Calculated properties

[CHGNet 0.3.0 (machine-learned potential)] AlB2 (P6/mmm, No. 191) (remark: without LO-TO splitting): highest zone-center phonon = 745 cm-1 [expt.: highest zone-centre phonon = 980 cm⁻¹ (hexagonal AlB2-type, Raman scattering)]
[MACE-MPA-0 (machine-learned potential)] TiRuO4 (P2_1/c, No. 14), biaxial ε∥ = +2%, (010) plane: volume = 10.2 Å³/atom
[PET-OMat-S (machine-learned potential)] RuCoTiSi6 (I4mm): bulk modulus = 144 GPa
[HSEsol] Cd6PAs3 (R-3m, No. 166): computed band gap = 0.00 eV
[PBE+D3(BJ)] Na5PF2 (P4/mmm), at 6 GPa (remark: doubtful): density of states within about 0.2 eV of the Fermi level = 0.101 states/eV per atom
[GLLB-SC] InGaAl2N4 (P-42m, No. 111): electron effective mass = 0.23 m_e
[PET-OMat-S (machine-learned potential)] PtNi2 (Immm), -2% uniaxial strain along [100]: volume = 12.5 Å³/atom
[PBE] Nb2O5 (Pmm2, No. 25): volume = 12.8 Å³/atom [expt.: Nb2O5 (C2/c): volume = 11.91 Å³/atom (diffraction)]
[rev-vdW-DF2] Ge2BiGaTe5 (P3m1, No. 156), P3m1 ordering, 10% unlike pairs: density = 6.729 g/cm³, mean distance to the nearest neighbour = 2.907 Å, lattice constant a = 4.190 Å, lattice constant c = 34.47 Å
[PBE+U] Ba3NiGaO6 (R-3c, No. 167): lattice constant a = 10.20 Å, lattice constant c = 11.03 Å
[PET-OMat-S (machine-learned potential)] HfZrTi2Cr8 (P3m1, No. 156): volume = 14.2 Å³/atom
[WC] GeTeO4 (Cmmm, No. 65): computed band gap = 0.45 eV